Calculated properties

rock salt VN
functional: SCAN
remark: in its own antiferromagnetic order
net magnetic moment μ: 0.00 μB/atom

KGaSnSe4 [I222], cell and ions relaxed in r2SCAN+rVV10
functional: HSE
calculated E_g (direct): 2.63 eV
experiment: KGaSnSe4 (γ, cubic, Pa-3): band gap = 2.1 eV

BiTeCl [P63mc]
functional: HSE
ΔH_f: -0.63 eV per atom
experiment: formation enthalpy = -165 kJ/mol (give or take 0.023, at 298 K, from vapour pressures)

Be [P6_3/mmc]
functional: GGA-PBE
remark: without LO-TO splitting
ω_max(Γ): 689 cm-1

EuPd2Si2 [I4/mmm]
functional: HSE
ΔH_f: -0.82 eV per atom

geversite (PtSb2)
functional: rVV10
atomic volume: 24.4 Å^3/atom
experiment: volume = 22.28 Å³/atom (diffraction)

3R-CuInO2
functional: optB88-vdW
unit cell dimension a: 3.337 Å
cell length c: 17.488 Å
experiment: a = 3.292, c = 17.388 Å (delafossite)

BaV2O6·H2O [P2_12_12_1], based on the r2SCAN crystal structure
functional: HSE06 with spin-orbit coupling
calculated band gap: 4.73 eV